1. CsPrHgSe3 (Cmcm): HSEsol ρ_calc 6.09 g/cm³, decomposition energy ΔEd (compound minus competing phases) -22 meV atom⁻¹ [experiment: density = 6.153 g/cm³ (orthorhombic, 153 K, calculated from X-ray cell)]
2. Al₄CO₄ (Cmc2₁, no. 36), temperature: 300, grain: 55: r2SCAN lattice thermal conductivity along the c axis at 300 K (BTE, r2SCAN) 46.28 W/m-K
3. Y₄Al₄O₁₁ (P1, no. 1): HSE06 calculated lowest direct bandgap 3.00 eV, calculated energy gap including spin-orbit interaction 2.76 eV
4. La₂Ni₃ZnSi₄ (P4̄m2, no. 115), spin-orbit: if heavy: r2SCAN r2SCAN logarithmically averaged phonon energy ħω_log, with the spin-orbit coupling correction if any 17.8 meV, clean-limit London penetration depth (r2SCAN, with any spin-orbit correction) 55 nm, intrinsic coherence length ξ0 (r²SCAN, SOC-corrected where applicable) 3535 nm, λ × mean-squared phonon energy from r2SCAN (SOC correction included, if any) 192 meV²
5. AgHg₂AlTe₄(105) (I4̄, no. 82): r2SCAN (remark: perhaps lowered by a distortion) γ_surf 0.27 J m⁻²
6. Ti₂CN (R3̄m, no. 166): r2SCAN r2SCAN square-wire resistivity ρ (w = 8 nm, T = 300 K) 24.1 μΩ-cm
7. SrPd (Cmcm, no. 63): r2SCAN shear modulus of elasticity 21 GPa, Young's modulus 54 GPa
8. Sr₃Bi₂O (Cmcm, no. 63): r²SCAN+rVV10, with independent particles film extinction coefficient at 193 nm 1.59, refractive index n of the film at 193 nm 1.17
9. BaCu2Ga (R-3m): r2SCAN volume 22.5 Å^3/atom
10. Ga₅As₃Te₃ (Pmm2, no. 25): Boltzmann equation in r²SCAN+rVV10 (remark: without scattering by electrons) κL,max/κL,min (r2SCAN+vdW, 300 K) 2.33, κ_lat along the lowest-conductivity axis (T = 300 K, r2SCAN+rVV10) 4.52 W/m-K, orientation-averaged phonon thermal conductivity at 300 K from r²SCAN Boltzmann transport calculations 6.71 W/m-K
11. ordered PbSe₀.₅S₀.₅ (R3̄m, no. 166): HSE06 calculated band-gap energy 0.82 eV [experiment: PbSe0.5S0.5 (alloy, Fm-3m): band gap = 0.33 eV (300 K)]
12. TmFeO₃ (Pnma, no. 62): r2SCAN (remark: 4f moments left out) magnetization M 0.00 Bohr magnetons per atom
13. Ca₄ZnSe₅ (R3m, no. 160): r²SCAN+rVV10 magnetization M 0.00 Bohr magnetons per atom
14. LiVOF₃ (P2₁, no. 4): r²SCAN+U enthalpy of formation -2.98 eV/atom
15. Sr₂RuNbO₆ (I4/m, no. 87): r²SCAN, for the best-conducting or the mean polarisation ħω_p of the lowest plasmon (most conductive polarisation or polarisation average) 0.89 eV
16. Mg₂SnSiP₄ (I4̄, no. 82): r²SCAN+rVV10 calculated band-gap energy 1.90 eV
17. Heusler ScPd₂Sn: r2SCAN calculated band-gap energy 0.00 eV [experiment: band gap = 0 eV (a metal, no gap)]
18. BaZnGa (P-6m2): r2SCAN bulk modulus K 37 GPa
19. Sr3Ga3NbSi2O14 (P321): r2SCAN volume 13.2 Å^3/atom
20. Li2SiSe3 (Cmc21): r2SCAN high-frequency dielectric constant 4.73
21. B3 BeTe: r²SCAN+rVV10, Reuss's bound at 300 K Reuss bulk modulus at 300 K from dispersion-corrected r2SCAN 58.7 GPa [experiment: bulk modulus = 66.8 GPa]
22. ordered Ga₀.₈₇₅Al₀.₁₂₅P (F4̄3m, no. 216): a fit to the RPA's screening (on r²SCAN's bands) screening parameter 1.24 Å⁻¹
23. Ba3Ir2O9 (R-3c): r2SCAN thermal-conductivity-weighted median phonon mean free path at 300 K from r2SCAN BTE calculations 12.2 nm, four-phonon scattering rate of heat-carrying phonons normalized to their total rate at 300 K (Boltzmann equation, r2SCAN functional) 10.8 %
24. BiSbTeSe₂ (R3m, no. 160): r2SCAN enthalpy of formation -0.31 eV/atom